{"formula": "copper tantalum selenide (Cu3TaSe4)", "sg": "P-43m", "xc": "DFT (PBEsol)", "theoretical band gap [eV]": 1.55, "experiment": "band gap = 2.43 eV (powder, optical absorption)"}
{"formula": "ordered Ge0.5Si0.5C", "sg": "P-4m2", "xc": "GW (G0W0 from PBE)", "theoretical band gap [eV]": 2.21}
{"formula": "B3 aluminum monophosphide", "case": "+2% biaxial strain in (001), no Poisson relaxation", "xc": "PBE0", "theoretical band gap [eV]": 3.01, "experiment": "unstrained AlP (zincblende, F-43m): band gap = 2.45 eV (298 K, indirect)"}
{"formula": "tetragonal zirconium(IV) oxide", "case": "(001)-plane biaxial strain: +2%", "xc": "rVV10", "theoretical band gap [eV]": 3.59, "experiment": "unstrained ZrO2 (tetragonal, P42/nmc): band gap = 5.8 eV"}
{"formula": "ordered Zn0.5Cd0.5S", "sg": "P-4m2", "xc": "HSE06@PBE", "theoretical band gap [eV]": 2.51}
{"formula": "RbLiS", "sg": "P4/nmm", "xc": "PBEsol0", "theoretical band gap [eV]": 4.62}
{"formula": "zinc monoselenide (ZnSe)", "case": "(001)-plane biaxial strain: +2.4%", "xc": "HSE06@PBE", "theoretical band gap [eV]": 2.15, "experiment": "unstrained ZnSe (F-43m): band gap = 2.6 eV (300 K)"}
{"formula": "TiWRuNi", "sg": "F-43m", "xc": "rSCAN", "theoretical band gap [eV]": 0.00}
{"formula": "Zn2SSe", "sg": "P3m1", "xc": "HSE06@PBE", "theoretical band gap [eV]": 2.64}
{"formula": "cadmium(II) telluride (CdTe)", "case": "pressure: 2 GPa", "xc": "PBEsol0", "theoretical band gap [eV]": 2.18, "experiment": "CdTe (sphalerite, F-43m) at ambient pressure: band gap = 1.5 eV (at Γ)"}
{"formula": "cubic zinc monosulfide", "case": "(001)-plane biaxial strain: +3%", "xc": "HSE06@PBE", "theoretical band gap [eV]": 3.13, "experiment": "unstrained ZnS (sphalerite, F-43m): band gap = 3.6 eV (at Γ)"}
{"formula": "2H-SnS2", "sg": "P-3m1", "case": "at 1 GPa", "xc": "LDA (VWN)", "theoretical band gap [eV]": 0.88, "experiment": "SnS2 (hexagonal, P-3m1) at ambient pressure: band gap = 2.3 eV"}
{"formula": "sodium antimony hexafluoride (NaSbF6)", "sg": "Fm-3m", "xc": "DFT (PBEsol)", "theoretical band gap [eV]": 4.97}
{"formula": "zinc-blende BeSe", "sg": "F-43m", "case": "at 5 GPa", "xc": "hybrid DFT (HSE06)", "theoretical band gap [eV]": 3.35, "experiment": "BeSe (adamantine, F-43m) at ambient pressure: band gap = 4.3 eV (300 K)"}
{"formula": "MgZnO2", "sg": "P3m1", "case": "+2% biaxial strain in the (0001) plane, other dimensions held", "xc": "PBE+rVV10L+U", "theoretical band gap [eV]": 2.09, "experiment": "Mg0.5Zn0.5O (alloy): band gap = 4.5 eV (film, metastable solid solution)"}
{"formula": "boron nitride (BN)", "sg": "Fmm2", "case": "(010)-plane biaxial strain: -0.5%", "xc": "GW (G0W0 from PBEsol)", "theoretical band gap [eV]": 5.06, "experiment": "unstrained BN (phase not stated): band gap = 6.4 eV (300 K, indirect)"}